Task: estimate the DFT-HSE06 result for lanthanum oxytelluride in I4/mmm, #139.
Answer: calculated min. direct gap 3.06 eV and calculated energy gap including spin-orbit interaction 2.58 eV

Task: estimate the DFT-HSE06 result for LiCuO2 in Cmcm.
Answer: calculated min. direct gap 2.74 eV

Task: estimate the DFT-HSE06 result for Al2Ge3O9 in P321, #150.
Answer: calculated min. direct gap 5.73 eV

Q: What does DFT-HSE06 give for the rubidium lead iodide RbPb2I5 in I4/mcm, #140?
A: The calculated min. direct gap is 2.71 eV and the calculated energy gap including spin-orbit interaction is 2.14 eV.

Q: What does DFT-HSE06 give for the tungsten molybdenum telluride WMoTe4 in Pmmn, #59?
A: The calculated min. direct gap is 1.29 eV.

Task: estimate the DFT-HSE06 result for BiAl5Si2Te4 in C2/m.
Answer: calculated min. direct gap 0.98 eV and calculated energy gap including spin-orbit interaction 0.88 eV

Task: estimate the DFT-HSE06 result for ZnMoO4 in P2/c.
Answer: calculated min. direct gap 3.78 eV, calculated energy gap including spin-orbit interaction 3.75 eV, density 5.67 g/cm3 and energy above the convex hull of competing phases 45 meV/atom
When it is measured, the optical gap is 3.17 eV (at an unstated temperature, by optical absorption, on a powder of microcrystals) and the band gap is 3.22 eV (wolframite). When ZnMoO4 (P-1) is measured, the density is 4.34 g/cm³.

Q: What does DFT-HSE06 give for the yttrium uranium oxide YUO4 in R-3m, #166?
A: The calculated min. direct gap is 2.87 eV.

Q: What does DFT-HSE06 give for the potassium hafnium nitride KHf2N3 in I4/mmm, #139?
A: The calculated min. direct gap is 2.51 eV and the calculated energy gap including spin-orbit interaction is 2.41 eV.

Task: estimate the DFT-HSE06 result for Sr2VO4I in Pbcm.
Answer: calculated min. direct gap 4.05 eV and calculated energy gap including spin-orbit interaction 3.88 eV

Q: What does DFT-HSE06 give for the rubidium lead bromide Rb8PbBr7 in P-43m, #215?
A: The calculated min. direct gap is 2.05 eV and the calculated energy gap including spin-orbit interaction is 1.78 eV.

Task: estimate the DFT-HSE06 result for Cs2MoTeF12 in P1.
Answer: calculated min. direct gap 3.04 eV

Q: What does DFT-HSE06 give for Na3YI2Br4 in P2_1/c, #14?
A: The calculated min. direct gap is 4.39 eV.

Q: What does DFT-HSE06 give for the tantalum tungsten molybdenum oxide Ta2WMo2O14 in R-3m, #166?
A: The calculated min. direct gap is 3.25 eV.

Q: What does DFT-HSE06 give for ScSbO4 in P2/c, #13?
A: The calculated min. direct gap is 4.85 eV and the calculated energy gap including spin-orbit interaction is 4.81 eV.

Q: What does DFT-HSE06 give for Se2S6 in Fddd?
A: The calculated min. direct gap is 2.87 eV.